{"formula": "Ga3P2As", "sg": "P3m1", "case": "at 2 gigapascals", "xc": "GFN1-xTB (tight binding)", "volume per atom [Å^3/atom]": 22.3}
{"formula": "Ni4GeSi3", "sg": "P21", "case": "at 4 GPa", "xc": "r²SCAN", "average DOS within approximately ±0.4 eV of the Fermi level [states/eV per atom]": 0.262}
{"formula": "hexagonal close-packed lanthanum metal", "case": "(0001)-plane biaxial strain: +1.6%", "xc": "DFT-LDA", "average DOS within approximately ±0.2 eV of the Fermi level [states/eV per atom]": 1.795, "mean Fermi velocity ⟨v_F⟩ [10⁵ m/s]": 3.812, "average of the two in-plane principal stresses (tension taken as positive) [GPa]": 0.677}
{"formula": "Cu2Nb4O11", "sg": "C2/m", "xc": "GGA-PBEsol", "volume per atom [Å^3/atom]": 13.7}
{"formula": "Bi-IV", "sg": "Cmce", "case": "-1.5% biaxial strain in the (100) plane", "xc": "GGA-PBEsol", "lattice constant a [Å]": 11.44, "unit-cell edge length b [Å]": 6.514, "cell length c [Å]": 6.522, "density [g cm⁻³]": 11.42, "average nearest-neighbor distance [Å]": 3.293, "min. Bi–1NN distance [Å]": 3.241, "expt.": "Bi (Cmce): a = 4.53, c = 4.87 Å (film, 1 layer, 295 K, STM, on the paper's own axes); unstrained Bi (rhombohedral, R-3m): density = 9.8 g/cm³ (298 K)"}
{"formula": "Y2TaAsO8", "sg": "Cm", "case": "(100)-plane biaxial strain: -1%", "xc": "GGA-PBE", "volume per atom [Å^3/atom]": 12.3}
{"formula": "HfPtPd2Ge2", "sg": "P2/m", "case": "shear strain of +2.4% between the [100] and [010] directions", "xc": "GGA-PBE", "average nearest-neighbor distance [Å]": 2.647, "min. Pd–1NN distance [Å]": 2.528, "longest Pd–neighbour distance in the first coordination sphere [Å]": 3.229}
{"formula": "Ta3FeS6", "sg": "P6322", "xc": "r²SCAN", "net magnetic moment μ [μB/atom]": 0.10}
{"formula": "SnMgO2", "sg": "P4mm", "case": "at 4 gigapascals", "xc": "PBE0@PBE", "theoretical band gap E_g [eV]": 2.46}
{"formula": "HfGeO4", "sg": "Cmmm", "xc": "GGA-PBEsol", "formation enthalpy [eV per atom]": -2.60}
{"formula": "β-Zr2N2S", "case": "-1.5% [1-100] uniaxial strain", "xc": "r²SCAN", "electron effective mass m* [m₀]": 0.42}
{"formula": "Ti2CN", "sg": "R-3m", "case": "-1.6% [0001] uniaxial strain", "xc": "GGA-PBEsol", "theoretical band gap E_g [eV]": 0.00}
{"formula": "Cr3AlN", "sg": "Pm-3m", "case": "at the lattice parameters of Cr3GaN", "xc": "GGA-PBEsol", "net magnetic moment μ [μB/atom]": 0.00}
{"formula": "Co4C2AsCl", "sg": "P-6m2", "case": "at 8 gigapascals", "xc": "r²SCAN", "lattice constant a [Å]": 2.974, "cell length c [Å]": 10.82, "density [g cm⁻³]": 7.412, "average nearest-neighbor distance [Å]": 2.068, "min. C–1NN distance [Å]": 1.894, "longest C–neighbour distance in the first coordination sphere [Å]": 1.995}
{"formula": "Ti2GeO2", "sg": "I-4m2", "xc": "r2SCAN+rVV10", "volume per atom [Å^3/atom]": 15.9}
{"formula": "ordered LaSc0.5Al0.5N2", "sg": "R3m", "xc": "GGA-PBEsol", "volume per atom [Å^3/atom]": 13.7}